r2SCAN predicts that Mg3Pb4S7 [R-3m] (+2.25% uniaxial strain along [0001], other dimensions held) has a theoretical minimum direct band gap of 1.307 eV.

r2SCAN gives Cs1 Ge1 Sb1 [P3m1, No. 156] a lattice parameter a of 4.284 Å, a unit cell dimension c of 6.858 Å, a calculated density of 4.987 g/cm^3 and a mean NN distance of 3.054 Å.

OFR2 predicts that As1 Ga2 In2 N1 P2 [Pmm2, No. 25] has a formation energy of -0.24 eV/atom.

vdW-DF3-opt2 gives Ag1 Cu1 Pt1 Sb1 [F-43m, No. 216] a volume of 17.0 Å³/atom.

PET-OMat-S+D3(BJ) (machine-learned potential) predicts that Se2 Zr1 [R-3m, No. 166] (-0.75% (0001) biaxial strain) has a strain energy Es of 1.127 meV atom⁻¹ and a ⟨σ∥⟩ (tension positive) of -0.950 GPa.

PET-OMat-S (machine-learned potential) predicts that Se3 Ta2 [P21/m, No. 11] (-3% (010) biaxial strain, out-of-plane dimension fixed) has a frequency of the lowest Γ-point optical mode (negative values denote imaginary frequencies) of 68.25 cm⁻¹.

HSE06 gives Hg2 Mg2 S1 Se3 [P3m1, No. 156] a theoretical bandgap energy of 1.03 eV.

PET-OMat-S (machine-learned potential) predicts that MgCdHg4Te6 [P3m1] (+1% biaxial strain in the (0001) plane) has a volume of 37.0 Å³/atom.

r²SCAN+rVV10 gives Nb1 O4 Y1 [Cmc21, No. 36] a theoretical minimum direct band gap of 3.644 eV. In experiments on Nb1 O4 Y1 (monoclinic fergusonite, C2/c), the band gap is 4.55 eV (powder, UV-vis diffuse reflectance).

r²SCAN+D3(BJ) predicts that KAlTe2 [C2/c] (remark: without LO-TO splitting) has a highest optical phonon frequency at Γ of 357 cm⁻¹.

BEEF-vdW predicts that K2TeBr4 [I4/mmm] has a bulk modulus B of 10 GPa.

r2SCAN gives Be1 Se2 Te2 Zn3 [Pmm2, No. 25] a static dielectric constant ε0 of 9.8.

PET-OMat-S (machine-learned potential) gives Ni1 Pt2 [I4/mmm, No. 139] a formation energy of -0.08 eV/atom.

r2SCAN predicts that As1 Sc2 Sn1 [R-3m, No. 166] (remark: without LO-TO splitting) has a highest optical phonon frequency at Γ of 267 cm⁻¹.

PET-OMat-S (machine-learned potential) gives Fe1 Nb1 Ta1 [Imma, No. 74] a volume of 16.0 Å³/atom.

PBEsol predicts that As1 N2 S1 Ti4 [P-6m2, No. 187] has a single-crystal elastic constant C33 of 362.9 GPa, a single-crystal elastic constant C44 of 162.1 GPa, a polycrystalline Poisson's ratio ν (Hill average) of 0.228, a polycrystalline longitudinal sound velocity of 8.185 km/s, a transverse sound velocity vt of the polycrystalline aggregate of 4.861 km/s and an elastic-constant Debye temperature TD of 697.4 K.

MS-B86bl gives Be1 Mg3 Te4 [I-42m, No. 121] a volume of 31.4 Å³/atom.

r2SCAN gives Ca3AlO [Pm-3m] (-1% uniaxial strain along [110]) a theoretical bandgap energy of 0.00 eV.

PBEsol predicts that Al1 As2 Ga2 N1 [I-4m2, No. 119] has a volume of 18.4 Å³/atom.

HSE06 gives Ag1 Cu4 In1 [F-43m, No. 216] a theoretical bandgap energy of 0.00 eV.

r2SCAN predicts that Ge1 Ru4 Si3 Sr2 [Amm2, No. 38] (under 2.5 GPa pressure) has a volume of 18.0 Å³/atom.

PBEsol predicts that Y2VSbO8 [I-4m2] has a bulk modulus B of 133 GPa.

HSE06 predicts that HfTi2Ru3Fe3Ge3 [Imm2] has a formation energy of -0.47 eV/atom.

r2SCAN predicts that C4 Nb1 Si2 Ta1 [P3m1, No. 156] ([11-20] axis strained by -2.4%, remaining dimensions unchanged) has a frequency of the lowest Γ-point optical mode (negative values denote imaginary frequencies) of 78.53 cm⁻¹.

HSE06 gives In2AlN3 [P3m1] a theoretical bandgap energy of 1.41 eV.

PBEsol gives Al2 B1 Ga1 P4 [R3m, No. 160] (+1.2% (0001) biaxial strain) a frequency of the lowest Γ-point optical mode (negative values denote imaginary frequencies) of 74.38 cm⁻¹.

SevenNet-0 (machine-learned potential) gives Ca4 F4 S1 Te1 [C2/m, No. 12] a formation energy of -3.02 eV/atom.

SCAN gives wurtzite BeO (-1.5% (11-20) biaxial strain) a strain energy Es of 5.747 meV atom⁻¹ and a ⟨σ∥⟩ (tension positive) of -8.185 GPa.

LDA gives rhombohedral perovskite KNbO3 (+1% (0001) biaxial strain) an average electronic part of the relative permittivity of 5.233, a n∞ (orientational average) of 2.288 and a birefringence n∥ − n⊥ relative to the optic axis of -0.129. When unstrained KNbO3 (Amm2) is measured, the electronic permittivity is 4.69. When unstrained KNbO3 (amorphous) is measured, the refractive index is 2.119 (barrier layer amorphised by He ion implantation, waveguide mode profiling). When unstrained KNbO3 (orthorhombic, Amm2) is measured, the size of the birefringence is 0.1789 (single crystal, at 532 nm).

HLE17 predicts that Bi1 Ge1 Sb1 Se4 [R3m, No. 160] has a theoretical minimum direct band gap of 0.350 eV.

vdW-DF2 gives C1 Ga1 Nb2 [R3m, No. 160] a formation energy of -0.46 eV/atom.

HSE06 predicts that Ba3 O9 Sc2 Zr1 [P-3m1, No. 164] (+4.5% (11-20) biaxial strain) has a volume of 15.4 Å³/atom.